Pb$_{5}$S$_{2}$I$_{6}$ in C2/m, No. 12 by MS2 -> average volume per atom 36.4 Å³ per atom [measured: volume 35.26 Å³/atom (diffraction)]
Yb$_{2}$Ti$_{2}$O$_{7}$ in Fd-3m, No. 227 by B3LYP -> net spin moment 0.18 μ_B/atom
TiCl$_{4}$ in P2$_{1}$/c, No. 14 by optB88-vdW -> average volume per atom 28.9 Å³ per atom [measured: volume 29.62 Å³/atom (150 K, diffraction)]
Na$_{2}$Ti$_{2}$As$_{2}$O in I4/mmm, No. 139 by r²SCAN0 -> a-axis length 4.105 angstrom, cell parameter along the c axis 15.073 angstrom [measured: a = 4.07, c = 15.288 Å (anti-K2NiF4 type)]
rocksalt RbH in Fm-3m, No. 225 by PBE+D3 -> a-axis length 5.938 angstrom [measured: a = 6.04 Å (NaCl type (B1))]
fluorite-type LuH$_{2}$ by revPBE+D3 -> ΔH$_{f}$ -0.72 eV/atom [measured: formation enthalpy -49.5 kcal/mol (from dissociation pressures)]
MgCu2-type CaAl$_{2}$ by r²SCAN+D4 -> B$_{0}$ 62 GPa [measured: bulk modulus 47 GPa]
KSi$_{2}$P$_{3}$ in C2/c, No. 15 by PBE0 -> ΔH$_{f}$ -0.41 eV/atom